Calculations on a neutral P monovacancy in Zr4GaPN2 [P-6m2] (32-atom cell) with r²SCAN yield a mean outward relaxation of the nearest neighbours around the defect of 0.015 Å and a maximum host-atom displacement Δr_max of 0.107 Å. With r²SCAN, we obtain for an As dopant on an O site (site 3 of 3) in ZrSi2O6 [C2/c] (1 in 24) a calculated largest energy gap near the Fermi level of 1.631 eV and a calculated HOMO-LUMO energy gap ΔEHL of 1.631 eV. Calculations on InGa3BNP4 [Cm] with HSE yield a calculated Eg of 0.86 eV. With WC, we obtain for a (10-10)-oriented slab of YPt2Ga (about 11 Å thick (on the ordered crystal's own axes)) a vacuum work function of 3.46 eV. With r²SCAN, we obtain for a neutral O monovacancy in terlinguaite (Hg2OCl) (32-atom cell, from the pure elements) a formation energy E_f of 1.64 eV. Calculations on a Cr dopant on a Cu site in alpha-CuGaO2 (25% Cr) with DD-r²SCANH yield a calculated largest energy gap near the Fermi level of 1.055 eV, a calculated HOMO-LUMO energy gap ΔEHL of 1.055 eV, a total spin magnetic moment of the cell of 5 μB and a largest single-site spin moment (m_max) of 3.450 μB. In the lab, undoped CuGaO2 (R-3m) shows a band gap of 2.55 eV (powder, optical absorption). With HSE12s, we obtain for the (10-10) surface of La6In2Al [P-62m] (7.3 Å film) a calculated Eg of 0.00 eV. Calculations on a neutral Al monovacancy (next to 1 As and 3 P) in Ga2AlP2As [P3m1] (36-atom cell, from the pure elements) with r²SCAN yield a formation energy E_f of 5.05 eV. With v2-sregTM, we obtain for the (010) surface of PtPd5GeSi2 [Amm2] (16.7 Å film) a vacuum work function of 4.70 eV. Calculations on a (10-10)-oriented slab of La2Pd6Al (about 10 Å thick (on the ordered crystal's own axes), with Ce for the outermost La) with PBEsol+SOC yield an average DOS within approximately ±0.2 eV of the Fermi level of 1.395 states/eV per atom, a largest single-site spin moment (m_max) of 0.746 μB and a largest orbital moment magnitude on any atom of 0.971 μB. Calculations on a W dopant on a Ti site in Ni3Sn-type Ti3In (1 in 18) with HSE yield an average DOS within approximately ±0.4 eV of the Fermi level of 0.651 states/eV per atom. With optB86b-vdW, we obtain for a Pt dopant on a Pd site (10-fold site) in Pd2GeSi [P4mm] (1 in 16) (remark: doubtful: it includes the strain energy of another functional's geometry) a substitution energy of -0.06 eV. With r²SCAN, we obtain for La2PdGe2 [C2/m] a unit-cell edge length a of 11.15 Å, a unit-cell parameter b of 4.425 Å and a c of 11.36 Å. Calculations on an As dopant on a Te site in CdTe [P4_2/mnm] (1 in 16) with r²SCAN yield a unit-cell edge length a of 7.925 Å, a c of 4.655 Å, an avg. dopant–NN distance (4 neighbors) of 2.603 Å and a relative variation of the volume per atom of -1.562 %. With r²SCAN, we obtain for SrInN [P4/nmm] an average DOS within approximately ±0.4 eV of the Fermi level of 0.154 states/eV per atom. Calculations on a neutral Ga monovacancy (next to 3 N and 1 P) in Ga6N2P3As [P3m1] (48-atom cell) with HSE (remark: doubtful: the moment doesn't fit the electron count, so bands are partly filled on this k-mesh) yield a calculated HOMO-LUMO energy gap ΔEHL of 0.000 eV, a total spin magnetic moment of the cell of 2 μB and a largest single-site spin moment (m_max) of 0.482 μB. With GGA-PBEsol, we obtain for the (100) surface of CaMgIn [P4/nmm] (8.9 Å film) a surface energy of 0.80 J m-2. With vdW-DF-cx, we obtain for La2Y3PdPt [P-1] (remark: doubtful: it includes the strain energy of another functional's geometry) an alloy formation enthalpy from the C2/m parent compounds La2Y3Pt2 and La2Y3Pd2 of -0.823 meV per atom. Calculations on a neutral Ti monovacancy in TiPd4 [I4/m] (30-atom cell, Pd-rich) with MACE-MPA-0 (machine-learned potential) yield a formation energy E_f of 1.05 eV. Calculations on a neutral Bi-on-Te antisite (3-fold site) in a sheet of Bi2Sb2Se3Te3 (20-atom cell) with HISS yield a total spin magnetic moment of the cell of 1 μB and a largest single-site spin moment (m_max) of 0.230 μB. With GGA-PBEsol, we obtain for a La dopant on a Hf site in Hf2TiGeO8 [P2/m] (1 in 4) a total spin magnetic moment of the cell of 1 μB and a largest single-site spin moment (m_max) of 0.698 μB. Calculations on CsNiI3 [P6_3/mmc] with PBEsol+DMFT (remark: not the ground state) yield a largest paramagnetic-state d-shell local moment at long times of 1.882 μB and a largest unscreened (instantaneous) d-shell local moment of 1.916 μB. Calculations on a Zn dopant on a Pt site in Pt2Al3 [P-3m1] (5.56% Zn) with HSE yield an average DOS within approximately ±0.4 eV of the Fermi level of 0.145 states/eV per atom. With GGA-PBEsol, we obtain for Ir substituting for Rh in Sc3Rh2In3 [P-62m] (1 in 6) a substitution energy of 0.05 eV. Calculations on a neutral Ti antisite on the W site in TiNbWAl [F-43m] (32-atom cell) with HSE yield an average DOS within approximately ±0.4 eV of the Fermi level of 0.421 states/eV per atom. With HSE, we obtain for LiCd2InTe4 [I-42m] a calculated largest energy gap near the Fermi level of 1.903 eV and a calculated HOMO-LUMO energy gap ΔEHL of 1.903 eV. Calculations on Ag6SiSO8 [I4_1/amd] with N12 (remark: doubtful: it includes the strain energy of another functional's geometry) yield a formation energy per atom of -0.96 eV/atom. With r²SCAN, we obtain for MnPt4Co3Ni [Imm2] a D_calc of 14.79 g/cm³, an avg. NN distance rNN of 2.538 Å, a unit-cell edge length a of 3.689 Å, a unit-cell parameter b of 8.046 Å, a c of 8.100 Å and an average distance d_avg from Ni to the 12 nearest atoms of 2.624 Å. With GGA-PBEsol, we obtain for the (110) surface of Pd2Au6Al [C2/m] (11.6 Å film) an average DOS within approximately ±0.2 eV of the Fermi level of 0.372 states/eV per atom. With PET-OMat-S (machine-learned potential), we obtain for a neutral N monovacancy (next to 2 Ti and 4 W) in TiW3N4 [Imm2] (32-atom cell, from the pure elements) a formation energy E_f of 1.98 eV. Calculations on an Ag dopant on a Mg site (site 4 of 4) in Mg7ZnO8 [P4/mmm] (1 in 28) with HSE yield a unit-cell edge length a of 4.242 Å, a c of 8.412 Å, an avg. dopant–NN distance (6 neighbors) of 2.220 Å and a relative variation of the volume per atom of 1.308 %. With r²SCAN, we obtain for the (11-20) surface of Co2Ni2InSb [P-6m2] (4.2 Å film) (remark: not the ground state; doubtful) a surface energy of 0.99 J m-2.